Within r²SCAN, Cs2LiVO4 (No. 36) is found to have a volume of 18.9 Å³/atom. When it is measured, the volume is 19.02 Å³/atom (diffraction).
Within r2SCAN+rVV10, Cs2GeTeO6 (No. 163) is found to have a volume of 19.1 Å³/atom.
Within r2SCAN+U, Cs3Fe3O2Cl8 (No. 44) is found to have a volume of 37.0 Å³/atom.
Within r²SCAN, KMnOF2 (I4/mcm) is found to have a volume of 12.8 Å³/atom.
Within r2SCAN+rVV10, CsMnFeSe3 (No. 40) is found to have a volume of 28.3 Å³/atom.
Within r²SCAN, K3NaPt2C4 (No. 186) is found to have a volume of 22.4 Å³/atom.
KPN2 (No. 122) was studied in r²SCAN, where its volume equals 12.4 Å³/atom.
Within r²SCAN, BaTe2 (No. 140) is found to have a volume of 39.5 Å³/atom.
TlCo(SO4)2 (No. 12) was studied in r²SCAN, where its volume equals 14.2 Å³/atom.
ThIn (No. 198) was studied in GGA-PBEsol, where its volume equals 28.7 Å³/atom. As measured, ThIn (Pbcm) has a volume of 29.22 Å³/atom (diffraction).
Be3H4F2 (No. 5) was studied in r²SCAN, where its volume equals 8.8 Å³/atom.
Within r²SCAN, Chevrel-phase LaMo6S8 is found to have a volume of 18.8 Å³/atom.
12R-BaFeO3 (R-3m) was studied in r²SCAN, where its volume equals 13.0 Å³/atom. Experiment gives BaFeO3 (R3m) a volume of 13.08 Å³/atom (293 K, diffraction).
Within r2SCAN+rVV10, B2TeSe2 (No. 63) is found to have a volume of 24.1 Å³/atom.
Within r²SCAN, Nb3Co10Al8Ge3 (No. 115) is found to have a volume of 13.2 Å³/atom.
Within r²SCAN, Ba2Cr3CoAs4 (No. 12) is found to have a volume of 24.0 Å³/atom.
Within r²SCAN, AlRhF8 (C2/m) is found to have a volume of 12.1 Å³/atom.
Within r²SCAN, U2O3 (No. 115) is found to have a volume of 14.5 Å³/atom.
K2Mg(SeO3)2 (No. 166) was studied in r2SCAN+rVV10, where its volume equals 14.6 Å³/atom.
Within r2SCAN+U, BeAlMoO4 (No. 62) is found to have a volume of 9.5 Å³/atom.
Within r²SCAN, Li3Y2AsP2 (No. 160) is found to have a volume of 18.2 Å³/atom.
Within GGA-PBE, Co7PN (F-43m) is found to have a volume of 10.3 Å³/atom.
Ru2P (Pnma) was studied in GGA-PBE, where its volume equals 13.3 Å³/atom. As measured, Ru2P (Pnma) has a volume of 13.09 Å³/atom (diffraction).
Within GGA-PBE, RaCdSbP (No. 129) is found to have a volume of 30.4 Å³/atom.
Within GGA-PBE, KPF6 (No. 166) is found to have a volume of 14.6 Å³/atom. As measured, KPF6 (Pa-3) has a volume of 14.32 Å³/atom (diffraction).
Within r²SCAN, ScNi4As2 (No. 136) is found to have a volume of 13.2 Å³/atom.
Rb2SiF6 (Fm-3m) was studied in r2SCAN0, where its volume equals 16.3 Å³/atom.
Within LDA, Cu2MgO4 (No. 2) is found to have a volume of 10.7 Å³/atom.
Within r²SCAN, SrCeN2 (No. 25) is found to have a volume of 17.3 Å³/atom. When SrCeN2 (R-3m) is measured, the volume is 17.00 Å³/atom (diffraction).
Within r2SCAN+U, CsFeO3 (No. 194) is found to have a volume of 17.0 Å³/atom.
CaOs2O6 (No. 162) was studied in r²SCAN, where its volume equals 12.9 Å³/atom.
Mn2NiGaC (No. 123) was studied in r²SCAN, where its volume equals 11.8 Å³/atom.